Experiment gives HfO2 (P21/c) a volume of 11.53 Å³/atom (diffraction). anatase hafnium oxide was studied in PBE, where its V/N equals 14.0 Å³ per atom.
Within PBEsol, a gallium substitutional on germanium (Ga$_{Ge}$) (6-fold site) in Ge$_3$N$_8$Si$_2$Zr (Imm2) (1 in 6) (remark: doubtful: it includes the strain energy of another functional's geometry) is found to have a substitution energy E$_{sub}$ of 1.11 eV.
An ultrathin sheet of S$_4$TaW (Pmma) (1 layer) was studied in optB88-vdW, where its average DOS within approximately ±0.2 eV of the Fermi level equals 0.426 states/eV per atom.
In experiments on bulk RuSb2 (Pnnm), the band gap is 0.3 eV (powder, 300 K, thermal activation of conductivity). The (010) surface plane of marcasite-type ruthenium diantimonide (Pnnm) (13.3 Å film) was studied in HSEsol (remark: doubtful: the step to a band edge, which was taken from another method's bands, may not hold here), where its theoretical bandgap energy equals 0.32 eV.
Within PBE, a neutral Ta vacancy in HfTaNbC3 (P3m1) (24-atom cell, from the pure elements) is found to have a ΔE$_f$ of 5.77 eV.
Within PBE, a gallium substitutional on arsenic (Ga$_{As}$) (4-fold site) in As$_2$CuY (P4/nmm) (1 in 16) is found to have an average DOS within approximately ±0.4 eV of the Fermi level of 0.281 states/eV per atom.
An ultrathin sheet of ordered Ge$_{0.5}$Si$_{0.5}$CrSe$_3$ was studied in PBE, where its largest atomic spin magnetic moment equals 2.862 μB.
As measured, CdTe (F-43m) has an ionisation energy of 5.8 eV. Within HSE06@PBE, the (10$\bar{1}$0) surface plane of hexagonal cadmium telluride (8.1 Å film) is found to have a VBM depth below vacuum of 5.77 eV.
A bismuth substitutional on tungsten (Bi$_{W}$) (site 1 of 2) in a sheet of MoS$_6$W$_2$ (25% Bi) was studied in PBE (remark: doubtful), where its net μ$_{spin}$ per cell equals 0.167 μB and its largest atomic spin magnetic moment equals 0.046 μB.
Within HSE06, C$_2$SiTi (P3m1) is found to have a theoretical bandgap energy of 1.67 eV.
Within HSE06, an ultrathin sheet of ordered In$_{0.5}$Ga$_{0.5}$S$_{0.5}$Se$_{0.5}$ (R3m) (3 layers) (remark: doubtful) is found to have a VBM depth below vacuum of 6.18 eV.
A neutral vacancy on the tungsten sublattice (V$_{W}$) (next to 10 Si) in ordered WGe$_{0.5}$Si$_{1.5}$ (Cmmm) (24-atom cell, from the pure elements) was studied in PET-MAD-S 1.6 (machine-learned potential), where its ΔE$_f$ equals 3.77 eV.